Computed values

crystal  space group  system  functional  result  expt.
In₃NP₂  P3m1, No. 156  -  SCAN  theoretical VBM–CBM gap 0.00 eV  -
antifluorite Na2S  Fm-3m  at 2 GPa  LDA (VWN)  electron effective mass 0.27 m₀  -
cadmium thiogallate (CdGa₂S₄)  -  -  PET-OMAD-S (machine-learned potential)  c44 32.28 GPa; Poisson's ratio (Voigt–Reuss–Hill average) 0.262; polycrystalline longitudinal sound velocity 4.147 km s⁻¹; v_t (polycrystal) 2.354 km s⁻¹; θ_D^el 277.2 K  CdGa2S4 (phase not stated): Debye temperature 394 K (100 K, calorimetric, effective value from heat capacity at the stated temperature)
B1 ZrC  -  -  DFT-LDA  V/N 12.5 Å³/atom  volume 12.98 Å³/atom (298 K, diffraction)